Relaxed structures from a DFT study of interstitial K in SrTiO3 (Pm-3m)

They can include metastable forms and reference structures, such as a clean host or a free molecule. Learned potentials proposed many of the starting structures, and made any amorphous part.

A periodic cell (KO36Sr12Ti12, charge +1), relaxed in r2SCAN with forces of up to 0.13 eV/Å left:
61
Lattice="3.9067 7.8133 3.9067 3.9067 3.9067 -7.8133 -3.9067 7.8133 -3.9067" pbc="T T T"
O 0.03 9.948 -9.923
Sr 0.03 11.723 -7.914
O 1.907 9.711 -7.833
O -1.879 9.825 -7.827
O 1.877 13.737 -7.816
O 3.952 5.659 -6.026
O 3.907 9.809 -5.977
O 0.071 9.696 -5.869
Ti -1.901 9.802 -5.902
Ti 1.954 9.765 -5.924
O 1.93 11.723 -5.9
Ti 1.938 13.678 -5.888
O 3.89 13.665 -5.944
Ti 1.922 5.894 -5.831
O 0.036 5.982 -5.82
O 2.1 7.805 -5.837
O 5.792 7.817 -5.811
O 2.07 15.641 -5.802
O 5.81 15.624 -5.816
Sr 3.706 11.694 -3.965
Sr 0.026 3.902 -3.916
O -1.738 5.669 -3.891
O 2.03 5.92 -3.901
K -2.52 7.825 -3.898
Sr 0.304 7.844 -3.903
Sr 3.932 7.828 -3.878
O 5.656 9.707 -3.9
O 2.009 9.752 -3.901
O -1.717 9.967 -3.91
Sr 0.045 11.708 -3.942
Sr 6.818 11.696 -3.904
O 1.979 13.603 -3.917
O 5.709 13.729 -3.917
Sr 3.916 15.605 -3.901
O 2.063 15.642 -2.184
O 2.106 3.913 -2.049
O 2.07 11.729 -2.019
Ti 1.991 13.638 -1.993
O 0.047 1.934 -1.857
O 0.074 5.708 -1.877
Ti -1.891 5.826 -1.936
Ti 1.981 5.827 -1.943
O 3.937 5.976 -1.918
O 1.865 7.817 -1.907
O 3.906 9.637 -1.858
Ti 5.82 9.71 -1.901
Ti -1.892 9.799 -1.918
Ti 1.971 9.759 -1.932
O 0.053 9.919 -1.861
O 5.666 11.731 -1.89
O -1.64 7.816 -1.789
O 0.029 13.724 -1.81
Sr 0.012 3.809 0.003
O 2.063 5.769 0.009
Sr 0.037 7.817 0.013
O 2.013 9.852 0.014
Sr 0.019 11.804 0.009
Sr 3.914 7.795 0.077
O 1.882 7.817 1.837
Ti 1.898 5.798 1.888
Ti 1.895 9.821 1.896

A periodic cell (KO78Sr26Ti26, charge +1), relaxed in r2SCAN:
131
Lattice="11.72 3.9067 0 0 11.72 -3.9067 3.9067 0 11.72" pbc="T T T"
O 11.705 13.864 -2.139
O 7.808 9.82 -1.985
Ti 9.758 9.764 -1.968
O 5.733 11.711 -1.957
O 1.835 7.8 -1.878
Ti 1.978 9.724 -1.922
Ti 5.841 9.752 -1.938
O 9.864 11.715 -1.92
O 7.781 13.507 -1.858
Ti 9.694 13.613 -1.902
O 3.914 9.627 -1.831
O 2.211 11.72 -1.789
O 2.156 2.149 -0.009
Sr 3.899 3.923 -0.016
Sr 7.58 3.892 -0.028
Sr 10.663 3.903 -0.001
O 1.931 5.783 -0.003
O 5.9 5.85 -0.015
O 9.516 5.935 -0.017
Sr 3.886 7.779 0.01
Sr 7.774 7.817 -0.001
Sr 11.706 7.752 -0.007
O 1.822 9.724 0.002
O 9.72 9.727 -0.004
O 5.926 9.778 0.006
Sr 3.92 11.715 0.017
Sr 7.783 11.686 0.026
Sr 11.703 11.686 0.023
O 9.841 13.651 -0.004
O 11.702 5.647 1.763
O 5.974 3.903 1.945
O 3.885 5.747 1.923
Ti 1.922 5.852 1.944
O 2.01 7.792 1.935
O 5.737 7.802 1.92
Ti 1.936 9.76 1.93
O 3.884 9.817 1.851
Ti 5.825 9.754 1.948
Ti 9.751 9.77 1.938
O 11.705 9.847 1.927
O 9.693 11.708 1.929
Ti 1.965 1.997 1.982
Ti 5.84 1.957 1.99
O 3.915 2.104 2.03
O 1.801 3.9 2.024
O 9.49 3.902 2.018
Ti 5.832 5.867 1.971
Ti 9.696 5.918 2.008
O 9.876 7.806 1.97
O 7.797 9.673 2.014
O 5.893 11.712 1.986
O 11.711 13.611 2.027
Ti 9.757 13.674 1.956
O 7.779 6.01 2.057
Sr 11.716 3.9 3.834
O 5.852 1.946 3.919
O 1.835 1.989 3.912
Sr 3.891 3.919 3.925
Sr 7.778 3.909 3.922
O 5.781 5.84 3.893
O 9.855 5.88 3.9
Sr 3.882 7.772 3.879
Sr 7.784 7.817 3.918
Sr 11.71 7.838 3.935
O 5.738 9.703 3.889
O 9.811 9.765 3.895
O 13.662 9.774 3.907
Sr 7.819 11.709 3.877
Sr 11.694 11.686 3.883
O 13.766 13.641 3.894
O 9.727 13.675 3.877
Sr 3.9 11.717 3.953
O 6.06 11.72 5.659
O 11.685 13.587 5.74
O 3.882 1.93 5.788
O 7.799 1.982 5.84
O 9.775 3.901 5.821
Ti 13.658 5.841 5.844
O 7.799 5.873 5.778
O 5.787 7.809 5.785
Ti 5.866 9.724 5.812
O 7.821 9.688 5.753
Ti 9.75 9.746 5.83
O 9.707 11.711 5.848
O 13.724 11.722 5.829
Ti 13.604 13.606 5.791
Ti 9.734 13.671 5.812
Ti 5.842 1.947 5.854
O 5.838 3.915 5.861
O 13.617 3.899 5.852
O 3.892 5.838 5.881
Ti 5.842 5.855 5.858
Ti 9.768 5.852 5.868
O 9.788 7.806 5.864
O 13.657 7.819 5.869
Ti 13.672 9.745 5.859
O 11.714 9.794 5.874
O 11.709 5.869 5.954
O 3.898 9.922 6.038
O 5.769 2 7.791
Sr 3.892 3.928 7.782
Sr 7.789 3.919 7.786
Sr 11.688 3.9 7.79
O 9.661 5.833 7.793
O 5.877 5.922 7.799
O 13.767 5.878 7.801
Sr 7.826 7.795 7.802
Sr 11.69 7.845 7.787
Sr 3.905 7.868 7.809
O 6.088 9.576 7.816
O 9.708 9.769 7.811
O 13.66 9.803 7.811
K 5.231 11.716 7.809
Sr 8.052 11.725 7.792
Sr 11.703 11.701 7.8
O 13.43 13.591 7.807
O 9.766 13.664 7.806
O 11.679 5.916 9.616
Ti 5.862 1.994 9.717
O 7.824 2.022 9.686
O 5.825 3.914 9.668
O 13.463 3.903 9.669
Ti 9.732 5.874 9.747
Ti 13.582 5.907 9.692
O 13.67 7.814 9.716
O 9.79 3.91 9.758
Ti 5.819 5.858 9.765
O 7.791 5.886 9.791
O 9.797 7.811 9.753
O 15.611 9.715 9.76
O 3.899 1.822 9.923

A periodic cell (KO36Sr12Ti12, charge +1), relaxed in r2SCAN with forces of up to 0.34 eV/Å left:
61
Lattice="3.9067 7.8133 3.9067 3.9067 3.9067 -7.8133 -3.9067 7.8133 -3.9067" pbc="T T T"
O 1.774 11.632 -9.893
Ti 1.928 13.617 -9.783
Ti 2.114 9.773 -9.596
O -0.15 9.787 -9.219
Sr 3.805 4.456 -7.899
O 1.976 6.075 -7.865
O 1.896 13.572 -7.857
Sr 3.803 15.067 -7.907
Sr 0.022 7.808 -7.791
O 2.077 9.707 -7.783
Sr 0.004 11.769 -7.774
Sr 3.994 11.658 -7.706
K 4.205 17.567 -7.506
O -0.027 9.768 -5.962
O 3.879 5.931 -5.877
Ti -1.906 9.819 -5.881
O 1.917 11.702 -5.896
O 3.875 13.619 -5.877
Ti 5.851 13.759 -5.86
O 1.945 15.615 -5.897
Ti 1.925 5.886 -5.804
O 1.907 7.838 -5.769
Ti 1.984 9.775 -5.791
O 3.904 9.768 -5.837
Ti 5.921 9.773 -5.791
O 5.879 11.772 -5.784
Ti 1.941 13.648 -5.794
O -1.415 5.927 -4.045
Sr -0.011 3.91 -3.875
O 1.855 5.814 -3.923
Sr 3.957 7.822 -3.885
Sr 0.036 7.879 -3.885
O 5.782 9.732 -3.907
O -1.966 9.793 -3.933
O 1.9 9.844 -3.906
Sr 3.96 11.696 -3.909
O 1.915 13.631 -3.943
Sr 0.014 11.741 -3.85
O 3.942 13.635 -2.219
O 5.883 11.746 -2.066
O 3.896 5.879 -1.973
O 1.968 7.799 -2.034
O -0.057 9.618 -1.97
Ti 2.005 9.764 -1.953
O 3.854 9.8 -1.992
O -1.915 11.69 -1.957
O -0.01 13.706 -2.026
O 1.889 15.652 -1.993
O -0.061 2.124 -1.93
O 1.99 3.934 -1.939
Ti 2.018 5.884 -1.911
O 1.834 11.71 -1.877
Ti 2.079 13.697 -1.948
O 0.022 5.845 -1.827
Ti 5.858 9.77 -1.816
O 1.953 5.908 0.011
O 1.923 9.667 -0.017
O 5.578 9.799 0.038
Sr 0.1 3.978 0.1
Sr 3.902 7.806 0.058
O 1.744 11.825 1.72

A periodic cell (KO36Sr12Ti12, charge +1), relaxed in r2SCAN with forces of up to 0.34 eV/Å left:
61
Lattice="3.9067 7.8133 3.9067 3.9067 3.9067 -7.8133 -3.9067 7.8133 -3.9067" pbc="T T T"
Ti 1.788 9.743 -9.908
Ti 1.952 13.532 -9.755
O 2.005 7.854 -9.598
K 3.661 9.365 -8.032
Sr 3.804 15.627 -7.876
O -1.863 9.718 -7.816
Sr -0.074 11.723 -7.838
O 1.974 13.678 -7.812
Sr 3.947 6.967 -7.748
O 1.49 9.858 -7.734
O 2.12 7.782 -5.994
O 3.87 17.666 -5.993
O 3.938 5.559 -5.869
O 5.672 7.775 -5.938
Ti -1.951 9.694 -5.942
Ti 5.782 9.727 -5.925
Ti 1.821 9.778 -5.879
Ti 5.819 13.642 -5.889
Ti 1.869 13.679 -5.865
O 2.029 15.625 -5.873
Ti 1.855 5.797 -5.843
O -0.008 5.938 -5.797
O 3.881 9.956 -5.792
O 1.847 11.732 -5.805
O 3.909 13.651 -5.841
O -0.049 9.648 -5.69
O 2.127 5.915 -3.961
Sr 3.875 7.824 -3.991
Sr -0.045 7.789 -3.919
O -1.938 9.564 -3.875
O 1.94 9.69 -3.892
O 5.819 9.755 -3.93
Sr -0.102 11.704 -3.929
Sr 3.858 11.706 -3.95
O 5.819 13.506 -3.898
O 1.935 13.679 -3.913
Sr 3.89 15.588 -3.933
O 0.086 5.835 -2.408
Ti 1.923 5.873 -2.069
O 3.91 5.947 -1.988
Ti 5.772 9.736 -1.996
Ti 1.924 9.763 -2.022
O 2.06 11.709 -2.011
O -0.034 13.543 -1.954
Ti 1.887 13.639 -2.025
O 1.871 15.566 -1.978
O 1.971 3.869 -1.91
O 1.848 7.829 -1.888
O 3.889 9.641 -1.923
O -0.01 9.884 -1.935
O 5.701 11.673 -1.882
O -1.728 7.721 -1.832
O 2.046 5.905 -0.024
Sr 3.853 7.783 -0.037
Sr 0.048 8.147 0.044
O 1.904 9.869 0.022
Sr 3.836 11.667 -0.014
O 1.829 13.619 -0.027
O 2.004 7.821 1.883
O 3.906 9.713 1.883
Sr 3.804 7.649 3.782

A periodic cell (KO36Sr12Ti12, charge +1), relaxed in r2SCAN with forces of up to 0.44 eV/Å left:
61
Lattice="3.9067 7.8133 3.9067 3.9067 3.9067 -7.8133 -3.9067 7.8133 -3.9067" pbc="T T T"
O 1.987 15.612 -9.697
O 0.068 9.648 -9.606
K 1.862 7.978 -8.09
Sr -0.029 11.698 -7.838
O 1.974 13.551 -7.804
Sr 3.849 15.652 -7.821
O 2.035 10.199 -7.721
O 0.015 9.683 -5.97
Ti 1.964 5.866 -5.9
O 3.95 5.856 -5.868
Ti -1.995 9.783 -5.86
Ti 1.958 9.86 -5.877
Ti 1.91 13.647 -5.913
O 1.895 15.609 -5.897
O 2.008 3.875 -5.803
O 3.953 9.774 -5.802
Ti 5.882 9.829 -5.832
O 3.917 13.702 -5.842
O 2.03 7.805 -5.75
O 1.948 11.754 -5.657
Sr 0.029 7.859 -4.019
O 1.899 5.801 -3.911
O -1.963 5.999 -3.933
Sr 3.885 7.824 -3.946
O -1.827 9.819 -3.895
O 1.884 9.801 -3.887
O 5.961 9.806 -3.883
Sr 0.054 11.742 -3.9
Sr 3.924 11.774 -3.927
O 5.848 13.499 -3.865
O 1.856 13.681 -3.885
Sr 3.269 15.598 -3.864
Ti -1.953 5.998 -2.107
O -1.923 7.833 -2.076
O 3.912 9.786 -2.055
Ti 1.943 5.86 -2.035
O 3.897 5.861 -2.017
O 1.929 7.777 -2.049
Ti 1.942 9.752 -2.008
Ti 5.819 9.805 -1.985
Ti 1.911 13.624 -1.95
O 3.882 13.716 -1.984
O 2.042 3.901 -1.948
O -0.038 5.736 -1.875
Ti -1.916 9.77 -1.925
O 0.027 9.764 -1.875
O 1.964 11.715 -1.865
O 0.007 13.632 -1.933
O 1.843 15.658 -1.932
O -0.004 2.066 -1.813
Sr -0.028 0.086 -0.053
Sr 3.819 7.738 -0.064
O 2.055 9.522 -0.053
O 2.012 5.857 0.002
Sr 0.053 7.795 -0.044
O 5.723 9.748 0.009
Sr 3.941 11.719 -0.046
Sr 0.516 3.909 0.072
O 1.955 11.633 1.403
Ti 1.949 9.779 1.781
O 2.006 7.799 1.939

A periodic cell (KO36Sr12Ti12, charge +1), relaxed in HSE06 with forces of up to 0.12 eV/Å left:
61
Lattice="3.9067 7.8133 3.9067 3.9067 3.9067 -7.8133 -3.9067 7.8133 -3.9067" pbc="T T T"
O 0.061 9.897 -9.901
O 1.97 7.808 -9.716
Ti 1.991 13.695 -9.717
O 1.975 15.636 -9.74
Sr 0.001 11.715 -7.915
Sr 3.893 7.704 -7.821
O 1.944 9.711 -7.825
O -1.878 9.813 -7.833
O 1.925 13.755 -7.814
O -1.773 7.839 -6.067
O 3.992 5.724 -5.991
O 3.933 9.745 -5.971
O 5.757 11.727 -5.961
Ti 5.766 9.693 -5.935
Ti -1.932 9.798 -5.891
O 0.098 9.775 -5.888
Ti 1.922 9.764 -5.943
O 2.007 11.733 -5.902
O 0.05 13.727 -5.858
Ti 1.901 13.668 -5.891
O 3.909 13.721 -5.925
Ti 5.75 13.726 -5.929
O 0.046 5.934 -5.832
Ti 1.873 5.896 -5.829
O 2.05 7.812 -5.829
O 2.03 15.64 -5.796
O -1.719 5.678 -3.872
O 2.016 5.928 -3.9
K -2.54 7.815 -3.908
Sr 3.91 7.827 -3.894
Sr 0.282 7.854 -3.892
O 5.681 9.694 -3.903
O 2.014 9.759 -3.893
O -1.709 9.946 -3.927
Sr 0.017 11.697 -3.934
Sr 3.694 11.688 -3.946
Sr 6.799 11.693 -3.908
O 1.971 13.608 -3.914
O 5.739 13.735 -3.908
Sr 3.904 15.61 -3.911
O 2.061 3.919 -2.048
O 2.037 11.737 -2.009
Ti 1.962 13.635 -2.004
O 0.089 1.898 -1.865
Ti -1.915 5.81 -1.949
O 0.091 5.762 -1.867
Ti 1.95 5.821 -1.945
O 1.926 7.822 -1.911
O 3.917 9.687 -1.863
Ti 5.782 9.693 -1.887
Ti 1.948 9.756 -1.938
O 0.076 9.863 -1.881
O 5.721 11.738 -1.877
O -1.677 7.825 -1.786
O 0.079 13.773 -1.805
O 2.089 5.795 0.008
Sr 0.02 7.806 -0.007
O 2.014 9.844 0.024
Sr 3.922 11.712 -0.011
Sr -0.008 11.807 -0.012
Sr 3.893 7.798 0.079

A periodic cell (KO36Sr12Ti12, net moment 1 μB), relaxed in HSE06 with forces of up to 0.19 eV/Å left:
61
Lattice="3.9067 7.8133 3.9067 3.9067 3.9067 -7.8133 -3.9067 7.8133 -3.9067" pbc="T T T"
O 0.027 9.919 -9.914
Sr 0.024 11.716 -7.909
Sr 3.902 7.709 -7.805
O 1.924 9.649 -7.82
O -1.871 9.815 -7.847
O 1.899 13.728 -7.762
O 3.935 5.685 -5.996
O 3.911 9.795 -5.983
O 0.046 5.954 -5.859
O 0.09 9.718 -5.895
Ti 5.78 9.682 -5.913
Ti -1.912 9.829 -5.867
Ti 1.941 9.768 -5.934
O 1.948 11.708 -5.89
Ti 1.922 13.677 -5.906
O 3.895 13.674 -5.913
Ti 5.776 13.738 -5.916
O 5.817 15.606 -5.854
Ti 1.924 5.889 -5.821
O 2.077 7.798 -5.821
O 5.817 7.86 -5.849
O 2.053 15.646 -5.796
O -1.719 9.998 -3.999
Sr 0.023 3.91 -3.912
O -1.732 5.696 -3.91
O 2.006 5.921 -3.914
Sr 0.307 7.845 -3.914
Sr 3.923 7.828 -3.879
O 2.019 9.748 -3.897
O 5.658 9.71 -3.905
Sr 0.043 11.725 -3.921
Sr 3.699 11.71 -3.946
Sr 6.818 11.68 -3.919
O 1.96 13.6 -3.903
O 5.748 13.733 -3.926
Sr 3.904 15.599 -3.896
K -2.517 7.869 -3.841
O 2.074 15.638 -2.15
O 2.103 3.928 -2.094
O 2.052 11.722 -2.008
Ti 1.984 13.665 -1.975
O 0.065 1.946 -1.894
O 0.078 5.689 -1.876
Ti -1.873 5.847 -1.917
Ti 1.982 5.832 -1.924
O 3.936 5.954 -1.934
O 1.878 7.81 -1.929
O 3.907 9.646 -1.859
Ti 5.818 9.699 -1.878
Ti -1.886 9.799 -1.907
Ti 1.972 9.773 -1.934
O 0.064 9.88 -1.899
O 5.678 11.731 -1.905
O 0.04 13.732 -1.815
O -1.651 7.731 -1.744
O 2.065 5.802 -0.013
Sr 0.052 7.825 0.018
O 1.99 9.83 0.007
Sr 0.019 11.817 0.009
Sr 3.909 7.799 0.093
O 1.878 7.832 1.844

A periodic cell (KO36Sr12Ti12, charge +1), relaxed in DD-RSH-CAM with forces of up to 0.12 eV/Å left:
61
Lattice="3.9067 7.8133 3.9067 3.9067 3.9067 -7.8133 -3.9067 7.8133 -3.9067" pbc="T T T"
O 0.041 9.891 -9.879
O 1.944 7.805 -9.727
Sr 0.03 11.719 -7.921
O 1.947 9.704 -7.826
O -1.894 9.813 -7.83
O 1.921 13.753 -7.811
O 3.965 5.73 -5.975
O 3.918 9.762 -5.956
Ti -1.909 9.807 -5.906
O 0.081 9.758 -5.89
Ti 1.944 9.764 -5.935
O 1.978 11.725 -5.9
Ti 1.928 13.676 -5.888
O 3.902 13.697 -5.924
Ti 5.777 13.731 -5.924
O 0.04 5.932 -5.839
Ti 1.902 5.898 -5.826
O 2.039 7.805 -5.834
O 5.847 7.825 -5.826
O 0.038 13.733 -5.849
O 2.021 15.642 -5.796
Sr 3.697 11.688 -3.954
Sr 0.025 3.914 -3.921
O -1.747 5.675 -3.885
O 2.006 5.923 -3.905
K -2.541 7.825 -3.899
Sr 3.926 7.831 -3.891
Sr 0.297 7.854 -3.894
O 5.689 9.704 -3.899
O 2.001 9.755 -3.898
O -1.723 9.956 -3.919
Sr 0.03 11.697 -3.936
Sr 6.808 11.694 -3.904
O 1.977 13.603 -3.917
O 5.742 13.727 -3.913
Sr 3.913 15.604 -3.899
O 2.102 15.644 -2.163
O 2.064 3.918 -2.05
O 2.044 11.729 -2.013
Ti 1.984 13.634 -2
O 0.067 1.925 -1.882
Ti -1.886 5.813 -1.933
O 0.077 5.751 -1.885
Ti 1.977 5.826 -1.946
O 1.906 7.82 -1.916
O 3.909 9.677 -1.874
Ti 5.803 9.7 -1.887
Ti -1.89 9.803 -1.903
Ti 1.966 9.762 -1.929
O 0.059 9.874 -1.878
O 5.713 11.736 -1.888
O -1.685 7.821 -1.784
O 0.049 13.732 -1.841
Sr 0.011 3.789 -0.009
O 2.05 5.788 0.007
Sr 0.03 7.811 -0.002
O 1.999 9.843 0.019
Sr 0.014 11.824 0.002
Sr 3.909 7.797 0.089
Ti 1.878 5.792 1.879
O 1.861 7.817 1.86

A periodic cell (KO36Sr12Ti12, net moment 1 μB), relaxed in DD-RSH-CAM with forces of up to 0.11 eV/Å left:
61
Lattice="3.9067 7.8133 3.9067 3.9067 3.9067 -7.8133 -3.9067 7.8133 -3.9067" pbc="T T T"
O 0.022 9.888 -9.887
Sr 0.031 11.711 -7.911
O 1.944 9.637 -7.817
O -1.89 9.807 -7.847
O 1.896 13.729 -7.734
O 3.911 5.708 -5.982
O 3.91 9.793 -5.966
O 0.087 9.734 -5.913
Ti 5.786 9.686 -5.928
Ti -1.902 9.837 -5.884
Ti 1.952 9.767 -5.934
O 1.957 11.708 -5.887
Ti 1.93 13.678 -5.904
O 3.897 13.68 -5.907
Ti 5.782 13.739 -5.92
O 5.826 15.603 -5.85
O 0.038 5.933 -5.85
Ti 1.939 5.888 -5.823
O 2.048 7.799 -5.819
O 5.82 7.884 -5.847
O 2.023 15.64 -5.792
O -1.734 10.019 -4.025
Sr 0.02 3.918 -3.917
O -1.761 5.704 -3.898
O 2.002 5.925 -3.913
Sr 0.323 7.839 -3.916
Sr 3.932 7.834 -3.878
O 2.012 9.747 -3.906
O 5.672 9.711 -3.905
Sr 0.048 11.724 -3.929
Sr 3.7 11.708 -3.942
Sr 6.832 11.672 -3.923
O 1.971 13.607 -3.893
O 5.754 13.724 -3.924
Sr 3.907 15.597 -3.896
K -2.504 7.891 -3.828
O 2.091 3.932 -2.102
O 2.078 15.64 -2.132
O 2.041 11.72 -2.004
Ti 1.991 13.665 -1.979
O 0.06 1.949 -1.906
O 0.076 5.698 -1.893
Ti -1.865 5.836 -1.912
Ti 1.987 5.83 -1.935
O 3.931 5.933 -1.918
O 1.897 7.808 -1.935
O 3.908 9.665 -1.869
Ti 5.819 9.697 -1.879
Ti -1.877 9.803 -1.909
Ti 1.97 9.773 -1.932
O 0.074 9.853 -1.916
O 5.697 11.728 -1.902
O 0.034 13.733 -1.838
O -1.68 7.695 -1.719
Sr -0.003 3.804 -0.003
O 2.042 5.81 -0.012
Sr 0.048 7.822 0.012
O 1.979 9.82 0.004
Sr 0.019 11.825 0.007
Sr 3.921 7.803 0.093
O 1.875 7.837 1.851

A periodic cell (KO36Sr12Ti12, charge +1), relaxed in r2SCAN with forces of up to 0.22 eV/Å left:
61
Lattice="3.9067 7.8133 3.9067 3.9067 3.9067 -7.8133 -3.9067 7.8133 -3.9067" pbc="T T T"
O 0.036 9.923 -9.91
O 1.945 7.809 -9.721
Sr 0.023 11.726 -7.905
O 1.917 9.704 -7.83
O -1.888 9.817 -7.827
O 1.9 13.757 -7.816
O 3.96 5.694 -6.015
O 3.917 9.765 -5.979
O 0.078 9.747 -5.876
Ti -1.91 9.799 -5.895
Ti 1.95 9.765 -5.924
O 1.972 11.725 -5.908
Ti 1.93 13.679 -5.885
O 3.898 13.697 -5.94
Ti 5.79 13.725 -5.919
O 0.038 5.941 -5.835
Ti 1.914 5.89 -5.834
O 2.063 7.804 -5.834
O 5.845 7.822 -5.821
O 2.042 15.643 -5.798
Sr 3.705 11.694 -3.956
Sr 0.029 3.904 -3.91
O -1.723 5.669 -3.889
O 2.02 5.922 -3.906
K -2.523 7.82 -3.901
Sr 0.29 7.844 -3.893
Sr 3.918 7.824 -3.889
O 5.662 9.703 -3.9
O 2.008 9.75 -3.903
O -1.712 9.963 -3.916
Sr 0.042 11.707 -3.934
Sr 6.823 11.698 -3.914
O 1.967 13.602 -3.915
O 5.709 13.727 -3.914
Sr 3.913 15.612 -3.912
O 2.112 15.641 -2.172
O 2.06 3.911 -2.051
O 2.036 11.729 -2.017
Ti 1.98 13.644 -1.989
O 0.054 1.897 -1.853
O 0.077 5.748 -1.869
Ti -1.899 5.821 -1.938
Ti 1.976 5.83 -1.943
O 3.942 5.931 -1.942
O 1.904 7.816 -1.907
O 3.908 9.668 -1.872
Ti 5.813 9.712 -1.898
Ti -1.902 9.793 -1.914
Ti 1.963 9.764 -1.932
O 0.059 9.877 -1.868
O 5.688 11.731 -1.892
O -1.67 7.818 -1.778
O 0.038 13.758 -1.8
Sr 0.004 3.805 -0.006
O 2.074 5.778 0.008
Sr 0.029 7.812 0.005
O 2.018 9.851 0.017
Sr 0.015 11.811 0.001
Sr 3.913 7.793 0.079
O 1.847 7.819 1.848
Ti 1.891 5.801 1.89
